Simulation summary

formula; space group; system; measured; method; average volume per atom [Å³ per atom]
scandium yttrium indium nitride (Sc4YInN6); Pm; -; -; PET-OMAD-S (machine-learned potential); 12
Sc3GaO6; R3; -; -; CHGNet 0.3.0 (machine-learned potential); 12
cadmium zinc selenide (CdZnSe2); P3m1; +1.5% axial strain in the [0001] direction; -; PET-MAD-S 1.6 (machine-learned potential); 26
cubic scandium nitride; -; +1.2% (001) biaxial strain; unstrained ScN (Fm-3m): volume = 11.46 Å³/atom (diffraction); PET-OMat-S+D3(BJ) (machine-learned potential); 11
gallium arsenide; P63/mmc; -; GaAs (F-43m): volume = 22.59 Å³/atom (diffraction); r2SCAN+D3(BJ); 19
Li2AgBi; Fm-3m; -; Li2AgBi (F-43m): volume = 19.10 Å³/atom (diffraction); r²SCAN; 19
antifluorite potassium telluride; -; -; volume = 45.15 Å³/atom (diffraction); r2SCAN+rVV10; 45
MgSiAs2O8; Amm2; -2% uniaxial strain along [010]; -; PET-MAD-S 1.6 (machine-learned potential); 11
Sc2AlN3; P-3m1; -; -; PBEsol; 10
gallium aluminum oxide (GaAlO3); R3; +3% (0001) biaxial strain; -; PET-OMat-S (machine-learned potential); 10
Ge3 Ru4 Sn1; R3; +1.6% (0001) biaxial strain; -; MACE-MPA-0 (machine-learned potential); 16
SnO; Pbcm; -; SnO (P4/nmm): volume = 17.48 Å³/atom (diffraction); rev-vdW-DF2; 18
sodium copper hafnium selenide (NaCuHfSe3); Pnma; +2.4% axial strain in the [001] direction; unstrained NaCuHfSe3 (Pnma): volume = 22.00 Å³/atom (diffraction); PBEsol; 22
B2 CoAl; Pm-3m; at 2.5 GPa; -; PBEsol; 11
strontium gadolinium iron oxide (SrGdFe2O5); Pmc21; -; -; PBE+U; 13
TiWCo4 intermetallic; F-43m; -3% axial strain in the [110] direction; -; MACE-MPA-0 (machine-learned potential); 12